V₈CrIn₇O₃₂ [C2/m] / HSE / average volume per atom: 13.3 A^3/atom
Cd2GeSiN4 [I-4] / r²SCAN / average volume per atom: 12.4 A^3/atom
MnP-type MoAs [Pnma] / GGA-PBEsol / average volume per atom: 15.9 A^3/atom
full-Heusler MnCo₂Si / r²SCAN / average volume per atom: 10.9 A^3/atom; vs expt.: volume = 11.09 Å³/atom (diffraction)
GaVO₄ (gallium vanadate) [I4̄] / r²SCAN / average volume per atom: 19.5 A^3/atom
NaCaRuGe2 [C2/m] / r²SCAN / average volume per atom: 21.1 A^3/atom
Ti2TlC [P63/mmc] / GGA-PBEsol / average volume per atom: 14.9 A^3/atom
Ga₃Ru [P4₂/mnm] / r²SCAN / average volume per atom: 17.6 A^3/atom; vs expt.: volume = 17.56 Å³/atom (diffraction)
InZnPTe [R3m] / r2SCAN+rVV10 / average volume per atom: 26.7 A^3/atom
orthorhombic strontium digermanide / r²SCAN / average volume per atom: 27.1 A^3/atom; vs expt.: SrGe2 (P-3m1): volume = 25.11 Å³/atom (diffraction)
IrSb₁₆Si₁₅Te₄₈ [P1] / r2SCAN+rVV10 / average volume per atom: 32.2 A^3/atom
FeVB [P6̄2m] / r²SCAN / average volume per atom: 9.5 A^3/atom
Hg5Te4S [R3m] / r²SCAN / average volume per atom: 33.5 A^3/atom
Y₅AsSe₄ [Immm] / r2SCAN+rVV10 / average volume per atom: 23.8 A^3/atom
SrGa2Te4 [Cccm] / r²SCAN / average volume per atom: 33.8 A^3/atom; vs expt.: volume = 32.54 Å³/atom (diffraction)
HgPo [Fm-3m] / r2SCAN+rVV10 / average volume per atom: 29.8 A^3/atom; vs expt.: volume = 30.52 Å³/atom (diffraction)
K₂Se₅ (potassium pentaselenide) [P2₁2₁2₁] / r2SCAN+rVV10 / average volume per atom: 29.0 A^3/atom
Ag2ZnF4 [Pbam] / r2SCAN+rVV10 / average volume per atom: 12.8 A^3/atom
Mo₁₅Pb₃Se₁₉ [P2₁/m] / r²SCAN / average volume per atom: 23.1 A^3/atom
Hg₈TcAs₇P₈ [P1] / r2SCAN+rVV10 / average volume per atom: 23.6 A^3/atom
Sb₂OS₂ (antimony oxysulfide) [P1̄] / HSE06+D3 / average volume per atom: 20.7 A^3/atom; vs expt.: volume = 22.01 Å³/atom (diffraction)
BeCo₅Fe₂ [Pbam] / r²SCAN / average volume per atom: 10.7 A^3/atom
Ag₃Pd₆Te [P2₁/m] / r²SCAN / average volume per atom: 16.4 A^3/atom
TiRbSe₂ [C2/c] / r2SCAN+rVV10 / average volume per atom: 31.7 A^3/atom